DFT results

| Compound | Space group | lab value | Theory | Result |
|---|---|---|---|---|
| AgAlTe2 | I-42d | - | PBEsol | elastic constant C33 62.71 GPa; elastic constant C44 23.80 GPa; highest zone-centre vibration of the computed cell 311.9 cm⁻¹; Poisson's ratio (Hill average) 0.343; longitudinal speed of sound in a polycrystal 3.687 km/s; transverse speed of sound in a polycrystal 1.803 km/s |
| ordered Ta0.75Nb0.25C | I4/mmm | - | r²SCAN | elastic constant C33 739.6 GPa; elastic constant C44 190.8 GPa; Poisson's ratio (Hill average) 0.218; longitudinal speed of sound in a polycrystal 7.100 km/s; transverse speed of sound in a polycrystal 4.265 km/s; elastic Debye temperature 628.8 K |
| ScYAlN3 | P3m1 | - | PBEsol | elastic constant C33 428.9 GPa; elastic constant C44 124.9 GPa; Poisson's ratio (Hill average) 0.248; longitudinal speed of sound in a polycrystal 8.570 km/s; transverse speed of sound in a polycrystal 4.960 km/s; elastic Debye temperature 731.6 K |
| magnesite (MgCO3) | R-3c | C33 156 GPa (ultrasonic), C44 54.8 GPa (magnesite), Poisson's ratio 0.247 (magnesite), longitudinal speed of sound 8.2 km/s (magnesite), transverse speed of sound 4.751 km/s (calcite type, 298 K, Hill average of single-crystal stiffnesses, ultrasonic pulse), Debye temperature 746.8 K (single crystal, 298 K, from elastic constants, Hill average from single-crystal elastic constants, ultrasonic pulse) | PBEsol | elastic constant C33 149.8 GPa; elastic constant C44 56.04 GPa; Poisson's ratio (Hill average) 0.253; longitudinal speed of sound in a polycrystal 8.204 km/s; transverse speed of sound in a polycrystal 4.719 km/s; elastic Debye temperature 742.4 K |